Calculated properties

| formula | symmetry | case | theory | remark | calculated band gap [eV] | experimental value |
|---|---|---|---|---|---|---|
| Al₃Ga₂PAs₄ | Imm2 | - | HSE06 hybrid DFT | - | 2.1 | - |
| Zn₃SSeTe | Imm2 | -1.5% uniaxial strain along [010] | GLLB-SC | - | 1.8 | - |
| NbCsRb₂O₄ | I4̄2m | +4.5% shear strain between [001] and [100] | HSE06 hybrid DFT | - | 5.0 | - |
| Sn₃Zn₆In₂Sr₄Ge₅ | Fmm2 | +1.5% biaxial strain in the (001) plane, other dimensions held | r²SCAN+rVV10 | - | 0.0 | - |
| PdRbCsSe₂ | Imm2 | - | HSE06 hybrid DFT | - | 1.8 | - |
| Pb₈AgCuAu₂Ni₄ | C2/m | - | HISS | - | 0.0 | - |
| Zr4Fe2Pt2SbAs3 | C2 | -1.5% biaxial strain in the (100) plane | HSE06 hybrid DFT | - | 1.6 | - |
| MgV2P2O10 | C2/m | +2% uniaxial strain along [010] | HSE12s | - | 4.5 | - |
| scheelite-type NaO4I | I41/a | -0.5% biaxial strain in the (001) plane | r2SCAN meta-GGA | - | 2.5 | - |
| Sb₂Ga₂SSe₅ | Cm | +1.5% uniaxial strain along [001] | HSE06+D3 | - | 0.9 | - |
| antiperovskite Sc3InN | Pm-3m | +1.5% uniaxial strain along [001] | HSE06 hybrid DFT | - | 0.0 | - |
| Y5CSe4 | I4/m | - | AM05 | - | 0.0 | - |
| CsCl-type BaO | - | - | DFT-LDA | - | 1.7 | BaO (Fm-3m): band gap 4.2 eV (single crystal) |
| Pd₂SSe | P4̄m2 | - | LDA (VWN) | - | 0.0 | - |
| C14 Co₂Ta | - | +1.2% biaxial strain in the (10-10) plane | r2SCAN meta-GGA | - | 0.0 | - |
| TiCaO₃ | P4/mbm | - | HSE06 hybrid DFT | - | 3.4 | TiCaO3 (Pnma): band gap 3.5 eV (approximate value) |
| AlSc₂CSn | P4/mmm | - | r2SCAN meta-GGA | - | 0.0 | - |
| SnAl₂MgO₆ | P3̄m1 | at 1.5 GPa | SCAN+rVV10 | - | 0.4 | - |
| HgLi₂GeS₂Se₂ | Fmm2 | +1% biaxial strain in the (001) plane | evGW0@r²SCAN | - | 2.6 | - |
| MgBa₂F₆ | I4/mmm | +1.5% shear strain between [001] and [100] | HSE06 hybrid DFT | - | 9.1 | - |
| BiZr₆Ti | P3̄ | - | HSEsol | - | 0.0 | - |
| Cr4Cu2CN | Pmm2 | +1.5% uniaxial strain along [001] | MS1 | doubtful | 0.0 | - |
| Nb2ZrSe4Te2 | P-3m1 | - | PBEsol+DMFT | - | 0.0 | - |
| Ag₄Sr | I4/mmm | - | r2SCAN meta-GGA | - | 0.0 | - |
| Ti₂HfC₂ | P3m1 | at 5 GPa | r2SCAN meta-GGA | - | 0.0 | - |
| Sn₂Zn₄Rh₈CdMg | I4/mmm | - | WC | - | 0.0 | - |
| Cd₃GeO₄ | P1 | on the lattice of Hg3GeO4 | HSE06 hybrid DFT | - | 2.2 | - |
| Ag₂MgGeTe₄ | Ama2 | - | HSE06 hybrid DFT | - | 0.8 | - |
| CrMo₆V | Cmmm | - | HSE06 hybrid DFT | - | 0.0 | - |
| Fe₂ZrSb | P6₃/mmc | - | HSE12 | not the ground state | 0.0 | - |
| montroydite (HgO) | - | -0.75% uniaxial strain along [100] | HSE06@PBE | - | 2.2 | unstrained HgO (Pnma): band gap 1.9 eV (powder) |
| Au₂Cu₂AgPd₃ | R3m | - | EV93 | - | 0.0 | - |